Calculated properties

MACE-MPA-0 (machine-learned potential) run on antiperovskite CdCNi3 finished: shear modulus (VRH average) = 64.13 GPa, Hill-averaged Young's modulus = 171.4 GPa, second-order elastic constant C11 = 275.4 GPa, second-order elastic constant C12 = 123.8 GPa, second-order elastic constant C44 = 57.35 GPa
DFT (PBE) run on cubic PbTiO3 (Pm-3m) finished: atomic volume = 12.5 Å³/atom [measured: PbTiO3 (P4mm): volume 12.67 Å³/atom (158 K, diffraction)]
DFT (PBE) run on hexagonal intermetallic Sc9W4Co (P6_3/mmc) finished: net magnetization = 0.00 μB per atom
DFT-LDA run on TiW2HfSi4 (Pmm2), +1.2% biaxial strain in the (001) plane finished: distance from hafnium to the furthest atom in its first coordination sphere = 3.004 Å, perpendicular strain ε⊥ along the (001) normal = -1.065 %
MACE-MPA-0 (machine-learned potential) run on monoclinic indium aluminum phosphide InAlP2 (Cm) finished: E_f = -0.42 eV per atom
DFT (PBE) run on orthorhombic zirconium tantalum silicide ZrTa3Si2 (Pmc2_1), -1.5% (001) biaxial strain finished: computed electronic band gap = 0.00 eV
DFT (PBE) run on tetragonal zirconium titanium cobalt silicide ZrTiCoSi2 (I-4m2) finished: lattice parameter a = 3.802 Å, c-axis length = 10.69 Å, calculated density = 5.465 g cm⁻³, average nearest-neighbor distance = 2.484 Å
SevenNet-l3i5 (machine-learned potential) run on cubic intermetallic Eu2PtAu (Fm-3m) finished: atomic volume = 25.2 Å³/atom
r2SCAN+SOC run on vacancy-ordered double perovskite Cs2SnCl6 (remark: doubtful) finished: hole effective mass mh* harmonically averaged over directions = 1.954 m_0
PET-OMat-S (machine-learned potential) run on CoNiGeSi (P21) (remark: without LO-TO splitting) finished: ω_max(Γ) = 385 cm-1
PW91 run on tetragonal Mg2STe (P-4m2) finished: atomic volume = 28.7 Å³/atom
DFT (PBE) run on Na2Sn2O3 (R-3m) finished: min. optical phonon freq. at Γ (imag. as negative) = -140.9 cm-1, ⟨ε∞⟩ = 5.352, static refractive index n(0) averaged over directions = 2.313
SCAN run on rhombohedral intermetallic AlRu (R-3m) finished: computed electronic band gap = 0.00 eV [measured: AlRu (Pm-3m): band gap 0 eV (metallic, no gap)]
PET-OMat-S (machine-learned potential) run on cubic thallium selenide TlSe (F-43m) finished: atomic volume = 38.3 Å³/atom [measured: TlSe (I4/mcm): volume 28.02 Å³/atom (diffraction)]
SCAN run on hexagonal ScTaP2Cl2 (P-6m2) (remark: doubtful: it includes the strain energy of another functional's geometry) finished: E_f = -0.49 eV per atom
HSE06@PBE run on monoclinic Cd6S3Se2Te (Cm) finished: computed electronic band gap = 1.22 eV